monoclinic Ti4As2O11 (C2/c, #15)
functional: HSE06
theoretical E_gap: 3.49 eV

CoTeO4 (P21/c)
functional: HSE06
theoretical E_gap: 2.15 eV
experiment: band gap = 2.42 eV (dirutile-type monoclinic, optical absorption spectroscopy)